Computed values

* LiGaAl2O2N2 in P-4m2: HSE06 calculated Eg (direct) 4.78 eV, calculated band gap including spin-orbit coupling 4.78 eV, crystal density 3.81 g/cm3, formation energy ΔEcp relative to the most competing phases 46 meV atom⁻¹
* trigonal Hf₆Sr₂N₉ in #162: r2SCAN E_f -1.81 eV atom⁻¹
* tetragonal GaMn₃(111) surface in #139: r2SCAN surface energy σ 1.58 J/m2
* monoclinic B₃C₂N₃ in #8, without spin polarization: HSE06 V/N 10.8 Å³/atom
* FeCoB8 in Pmn21: r2SCAN compression modulus 272 GPa
* TiPd8 in I4/mmm, (411) surface: r2SCAN WF 4.80 eV
* rhombohedral SnPbO₃ in #148: r2SCAN V/N 17.4 Å³/atom; vs experiment: SnPbO3 (Fd-3m): volume 15.39 Å³/atom (diffraction)
* hexagonal BiRh₂(101̄2) surface in #194: r2SCAN+rVV10 WF 4.31 eV
* orthorhombic Ga₂Mo₂TaB₄ in #71: r2SCAN crystal density 9.53 g/cm3, formation energy ΔEcp relative to the most competing phases 31 meV atom⁻¹, crystal binding energy relative to isolated atoms 5.98 eV atom⁻¹, DOS at the Fermi level 0.22 per eV per atom
* tetragonal Sn₅Pt₅Nb₄ in #82, He interstitial: r2SCAN (remark: in a cell of 14 atoms) binding energy of an extra helium atom to the host lattice -0.62 eV, relaxation volume Ω_rel of an interstitial helium atom 2.3 Å3
* cubic Sn₃CaTe₄ in #217: r2SCAN net spin moment 0.00 μB/atom
* tetragonal VLaO₄ in #88: r2SCAN compression modulus 135 GPa; vs experiment: VLaO4 (P21/c): bulk modulus 106 GPa (equation of state)
* cubic VAg₃Te₄(100) surface in #215: r2SCAN ionisation energy 4.34 eV
* Ta6PdSn in Pmma: r2SCAN E_f -0.03 eV atom⁻¹
* monoclinic Mo₄W₅Ta₃ in #12, isolated Cu impurity: r2SCAN E_sol(Cu) 1.84 eV, copper solution energy E_sol at saturation 1.84 eV, ΔV per Cu atom -4.9 Å3, enthalpy of solution at saturation relative to that from the pure element 0.00 eV
* MgSi2O5 in Pnna, (011) surface: r2SCAN surface energy σ 1.33 J/m2